compound & space group & system & method & remark & result & lab value \\
\hline
Rb₂MgW₂O₈ & C2/m, #12 & - & DFT (r2SCAN) & - & heat of formation -2.46 eV per atom & - \\
Gd2Ir3PtSi4 & P-4m2 & - & DFT (r2SCAN) & - & heat of formation -1.12 eV per atom & - \\
Co₇Se₈ & P-3m1, #164 & - & DFT (r2SCAN) & - & density 7.18 g/cc; energy above the lowest-energy combination of other phases 81 meV atom⁻¹; energy of cohesion 3.79 eV per atom; density of states at the Fermi level 0.43 per eV per atom & - \\
SrCaCu2O4 & P4/mmm & - & r2SCAN+rVV10 & - & net spin moment 0.00 μB/atom & - \\
Bi₃ThO₄F₅ & P4/n, #85 & - & hybrid DFT (HSE06) & - & computed minimum direct band gap 4.54 eV; computed band gap including spin-orbit coupling 3.67 eV & - \\
CsNa & F-43m, #216 & - & DFT (PBE) & - & mean atomic volume 116.6 Å³ per atom & - \\
BaCd(CO3)F2 & P63/mmc & - & DFT (r2SCAN) & - & density 5.43 g/cc; energy of cohesion 5.11 eV per atom & - \\
Mg₄Ir₄GaP & C2, #5 & - & DFT (r2SCAN) & - & density 9.29 g/cc; energy above the lowest-energy combination of other phases -36 meV atom⁻¹; energy of cohesion 4.73 eV per atom; density of states at the Fermi level 0.16 per eV per atom & - \\
Sr4Co2Fe2O11 & Immm & - & DFT (r2SCAN) & - & density 5.50 g/cc; energy above the lowest-energy combination of other phases 53 meV atom⁻¹; energy of cohesion 5.19 eV per atom; density of states at the Fermi level 0.06 per eV per atom & - \\
IrTeI & P3m1, #156 & - & rev-vdW-DF2 & - & mean atomic volume 27.6 Å³ per atom & - \\
Rb₂Li₄O₃ & C2/m, #12 & - & r2SCAN+U & - & computed E_gap 3.41 eV & - \\
Tl₂SnCl₆ & Fm-3m, #225 & - & hybrid DFT (HSE06) & - & computed minimum direct band gap 3.78 eV & - \\
FrCuF₃ & C2/c, #15 & - & DFT (r2SCAN) & - & largest site-resolved magnetic moment 0.75 μ_B; μ_0M_s 0.00 T; energy of the lowest non-ferromagnetic order relative to the ferromagnetic state -19 meV per magnetic atom & - \\
CsH₂AsO₄ & P2₁, #4 & - & DFT (r2SCAN) & - & mean atomic volume 15.7 Å³ per atom & CsH2AsO4 (Fdd2): volume = 15.72 Å³/atom (diffraction) \\
MnWO₄ & P2/c, #13 & - & r2SCAN+rVV10 & - & net spin moment 0.00 μB/atom & - \\
Li₂MnBN₄ & I-4, #82 & - & DFT (PBE) & - & mean atomic volume 9.4 Å³ per atom & - \\
CaFe11O16 & P1 & - & r2SCAN+U & - & net spin moment 0.79 μB/atom & - \\
ZrOSe & P4/nmm, #129 & - & DFT (r2SCAN) & - & heat of formation -2.61 eV per atom & - \\
V₃Cr₂C₄ & Cmcm, #63 & - & DFT (PBE) & - & heat of formation -0.32 eV per atom & - \\
Eu4PBr5 & C2/m & - & r2SCAN+rVV10 & the magnetic order is undecided & largest site-resolved magnetic moment 6.86 μ_B; μ_0M_s 1.00 T; magnitude of the spin polarisation of the Fermi-level density of states 100 %; energy of the lowest non-ferromagnetic order relative to the ferromagnetic state 2 meV per magnetic atom & - \\
Mn(OH)₃ & Cc, #9 & - & r2SCAN+rVV10 & - & density 3.29 g/cc; energy above the lowest-energy combination of other phases 37 meV atom⁻¹; energy of cohesion 4.14 eV per atom; density of states at the Fermi level 0.03 per eV per atom & - \\
LiVCoGe & F-43m & - & DFT (PBE) & - & net spin moment 0.25 μB/atom & - \\
SrMoO4 & P-4 & - & DFT (r2SCAN) & - & heat of formation -2.74 eV per atom & SrMoO4 (I41/a): formation enthalpy = -1549 kJ/mol (298 K, Kubaschewski's thermochemical tables) \\
KAs₄O₆(N₃) & P6/mmm, #191 & - & hybrid DFT (HSE06) & - & computed E_gap 4.24 eV & - \\
VMoO₃ & R3c, #161 & - & r2SCAN+U+rVV10 & - & mean atomic volume 11.0 Å³ per atom & - \\
MnCrTe₂ & Pmma, #51 & - & DFT (PBE) & - & largest site-resolved magnetic moment 4.01 μ_B; μ_0M_s 0.00 T; magnitude of the spin polarisation of the Fermi-level density of states 0.0 %; energy of the lowest non-ferromagnetic order relative to the ferromagnetic state -15 meV per magnetic atom & - \\
SCl₄ & C2/m, #12 & - & r2SCAN+D4 & - & mean atomic volume 28.7 Å³ per atom & - \\
epsilon-Cu₃Sn & Pmmn, #59 & spin-paired calculation & DFT (r2SCAN) & - & mean atomic volume 14.0 Å³ per atom & Cu3Sn (Pmmn): volume = 14.05 Å³/atom (diffraction) \\
RbK3Ni4O8 & Cmm2 & - & DFT (r2SCAN) & - & largest site-resolved magnetic moment 1.71 μ_B; μ_0M_s 0.00 T & - \\
Cs₂AgCuO₂ & Imm2, #44 & - & DFT (r2SCAN) & - & density 5.04 g/cc; energy of cohesion 3.27 eV per atom & - \\
ZnMnNCl & P3m1, #156 & - & r2SCAN+rVV10 & - & depth of the highest occupied state below the vacuum level in an isolated layer 3.11 eV; vacuum level offset ΔE_vac between the two sides of an isolated layer 0.11 eV; computed band gap increase from bulk to freestanding monolayer 0.00 eV; net sheet magnetisation of a free-standing layer 0.1 μB per nm²; layer exfoliation energy 14.9 meV/Å² & - \\
LiHf2PTe2 & P-3m1 & - & DFT (r2SCAN) & - & heat of formation -1.19 eV per atom & - \\